First-principles data

We ran GFN1-xTB (tight binding) on B$_{4}$NP$_{2}$As (space group P3m1, trigonal) (7.5 GPa) and found that its V/N is 10.4 Å3/atom.

We ran DFT-PBEsol on CsAgO (space group I4/mmm, tetragonal) and found that its V/N is 26.3 Å3/atom. When it is measured, the volume is 26.96 Å³/atom (diffraction).

When MnFePtCo (space group Imm2, orthorhombic) (-3.6% uniaxial deformation along [100]) is calculated with DFT-HSE06 (remark: doubtful: it relaxed to a cell whose proportions differ from the given one's by over 8%), the V/N is 14.0 Å3/atom.

When beta-HgS (space group F-43m) (-3.6% uniaxial strain along [111]) is calculated with PET-OMat-S+D3(BJ) (machine-learned potential), the V/N is 25.6 Å3/atom. Measurements on unstrained HgS (F-43m) find a volume of 25.05 Å³/atom (diffraction).

We ran PET-OMat-S (machine-learned potential) on Ta11NbCr4 (space group Pm-3m) (-1% uniaxial strain along [111]) and found that its V/N is 16.6 Å3/atom.

When MgGe2ZnO4 (space group Pmm2) is calculated with rev-vdW-DF2, the V/N is 15.7 Å3/atom.

When FeIr$_{4}$Cd$_{3}$ (space group P4/mmm, tetragonal) is calculated with MACE-MPA-0 (machine-learned potential), the V/N is 16.2 Å3/atom.

We ran PET-OMat-S (machine-learned potential) on In$_{3}$Ga$_{2}$As$_{5}$ (space group C2, monoclinic) (+1.2% isotropic strain within the (100) plane) and found that its V/N is 27.5 Å3/atom.